NaTaN2 (space group R-3m), (11-20) biaxial strain, ε = -2.4%; DFT-PBEsol (remark: doubtful); mean electron effective mass: 0.56 electron masses
B1 CsF; DFT-r2SCAN; mean electron effective mass: 0.42 electron masses
ZnSe (space group F-43m), in the ZnS lattice; DFT-r2SCAN; mean electron effective mass: 0.15 electron masses [expt.: unstrained ZnSe (zincblende): electron mass 0.17 m_e (density-of-states)]
ZnTe (space group F-43m), -1% biaxial strain in the (110) plane; rSCAN; mean electron effective mass: 0.12 electron masses [expt.: unstrained ZnTe (F-43m): electron mass 0.13 m_e]
wurtzite ZnO (space group P63mc), (0001) biaxial strain, ε = +2.4%; PBE+D3(BJ); mean electron effective mass: 0.16 electron masses [expt.: unstrained ZnO (P63mc): electron mass 0.28 m_e (density-of-states)]
Cs2SnBr5Cl (space group I4mm); DFT-r2SCAN; mean electron effective mass: 0.44 electron masses
rock-salt CaTe (space group Fm-3m), under an applied pressure of 1.5 GPa; DFT-PBE; mean electron effective mass: 0.33 electron masses
löllingite (FeAs2), -3% strain applied along the [100] axis; DFT-PBEsol (remark: doubtful: the gap is so narrow that the bands may be inverted); mean electron effective mass: 1.77 electron masses
zinc-blende InP (space group F-43m); PBE+D3(BJ); mean electron effective mass: 0.05 electron masses [expt.: electron mass 0.078 m_e (Γ valley)]
AlH3 (space group R-3c), under an applied pressure of 15 GPa; revPBE+D3(BJ); mean electron effective mass: 0.34 electron masses
6H-SiC (space group P63mc), +1.5% strain applied along the [0001] axis; DFT-PBE (remark: doubtful); mean electron effective mass: 0.50 electron masses [expt.: unstrained SiC (6H, P63mc): electron mass 0.61 m_e]
cubic BaF2, +3% [110] uniaxial strain, lateral dimensions fixed; MS2; mean electron effective mass: 0.50 electron masses
griceite (LiF); GLLB-SC; mean electron effective mass: 0.90 electron masses
CaMg2Bi2 (space group P-3m1); GLLB-SC; mean electron effective mass: 0.07 electron masses
KYTe2 (space group R-3m); DFT-PBEsol; mean electron effective mass: 0.46 electron masses
Al2GaN3 (space group Immm); WC; mean electron effective mass: 0.38 electron masses